Computed values

When tetragonal LaLuNb₂S₈ (space group I-4, tetragonal) is calculated with r2SCAN+D3(BJ)-ATM, the hole eff. mass (directional harmonic avg.) is 0.962 m_0.
When Hg2SeTe (space group R3m) is calculated with rVV10, the mean atomic volume is 27.9 Å3/atom.
We ran DFT (LDA) on trigonal InGaP₂ (space group P3m1, trigonal) and found that its ΔH_f is -0.26 eV per atom.
We ran PET-MAD-S 1.6 (machine-learned potential) on tetragonal FrCsAt₂ (space group P4/mmm, tetragonal) and found that its mean atomic volume is 58.6 Å3/atom.
We ran DFT (r2SCAN) on hexagonal MnCoGe (uniaxial strain ε = +1.5% along [11-20]) and found that its mean atomic volume is 12.8 Å3/atom.
We ran DFT (r2SCAN) on orthorhombic Mg₃ZnSe₄ (space group Amm2, orthorhombic) (+1% biaxial strain parallel to (010)) and found that its softest optical mode frequency at q = 0 (negative if unstable) is 27.06 cm-1, its average high-frequency dielectric constant is 4.516 and its zero-frequency electronic refractive index (directional average) is 2.125.
We ran DFT (r2SCAN) on orthorhombic Cu₂GeTe₃ (space group Imm2, orthorhombic) (uniaxial strain ε = -2.25% along [001]) and found that its cell parameter a is 4.336 angstrom, its unit cell dimension b is 12.72 angstrom, its unit-cell parameter c is 5.798 angstrom, its ρ is 6.048 g/cm³, its mean nearest-neighbor separation is 2.562 angstrom and its shortest Ge–neighbor distance in the first coordination shell is 2.613 angstrom. As measured, Cu2GeTe3 (Imm2) has a = 4.212 Å (X-ray powder diffraction, on the paper's own axes). As measured, unstrained Cu2GeTe3 (phase not stated) has a density of 5.92 g/cm³.
We ran DFT (r2SCAN) on rhombohedral Pb₆SnS₇ (space group R-3m, rhombohedral) (remark: without LO-TO splitting) and found that its highest-frequency Γ mode without LO–TO splitting is 237 cm-1.
When trigonal Hg₂Mg₄SeTe₅ (space group P3m1, trigonal) (uniaxial strain ε = -1.6% along [11-20]) is calculated with r2SCANh, the calculated band gap is 0.72 eV.
We ran DD-RSH-CAM on rhombohedral Ba₂NF (space group R-3m, rhombohedral) and found that its calculated band gap is 2.61 eV.
When Ga2AlInAs3Sb (space group Cm) is calculated with MACE-MPA-0 (machine-learned potential), the K_0 is 55 GPa.
When tetragonal RbAgCl₂ (space group P4/nmm, tetragonal) is calculated with hybrid DFT (HSE06), the mean atomic volume is 31.0 Å3/atom.
We ran DFT-PBEsol on trigonal La₃LuO₆ (space group P3m1, trigonal) and found that its ΔH_f is -3.45 eV per atom.
When cubic Fe₂CoSn (space group F-43m, cubic) is calculated with BEEF-vdW (remark: without LO-TO splitting), the highest-frequency Γ mode without LO–TO splitting is 238 cm-1.
When monoclinic Li₂AlIrO₄ (space group P2/m, monoclinic) is calculated with DFT-PBEsol, the calculated band gap is 1.38 eV.
When C15 LaCo₂ is calculated with DFT-PBEsol, the DOS near E_F (about ±0.2 eV) is 1.277 states/eV per atom, the near-E_F spin polarization is -28.70 % and the maximum site-projected spin moment is 0.179 μ_B.
When tetragonal BaSrTa₂O₆ (space group P4/mmm, tetragonal) is calculated with r2SCAN+rVV10, the DOS near E_F (about ±0.2 eV) is 0.240 states/eV per atom.
We ran DFT-PBEsol on triclinic Li₂HgBr₂I₂ (space group P1, triclinic) and found that its CBM effective mass is 0.41 m_0.
We ran DFT (r2SCAN) on L21 Co₂FeAl and found that its DOS near E_F (about ±0.2 eV) is 0.283 states/eV per atom, its average v_F is 5.991 10⁵ m/s, its near-E_F spin polarization is 32.31 % and its maximum site-projected spin moment is 2.945 μ_B. Measurements on CoFe0.5Al0.5 (Pm-3m) find an ordered moment of 2.68 μB (film, 10 nm, for Fe, 300 K, XMCD sum rules).
We ran DFT (LDA) on cubic NO₂ (space group Im-3, cubic) and found that its mean atomic volume is 11.5 Å3/atom. As measured, it has a volume of 12.94 Å³/atom (100 K, diffraction).
We ran rSCAN on cubic Ti₃Sn (space group Pm-3m, cubic) and found that its DOS near E_F (about ±0.2 eV) is 1.235 states/eV per atom.
When cubic Cd₂Ge (space group Fm-3m, cubic) is calculated with DFT (LDA), the calculated band gap is 0.00 eV.
When cubic RuCu₂Ag (space group F-43m, cubic) is calculated with TM, the calculated band gap is 0.00 eV.
We ran MACE-MPA-0 (machine-learned potential) on delafossite CuInO₂ (space group R-3m, rhombohedral) (uniaxial strain ε = +1.5% along [11-20]) and found that its mean atomic volume is 14.5 Å3/atom. In experiments on unstrained CuInO2 (R-3m), the volume is 13.60 Å³/atom (diffraction).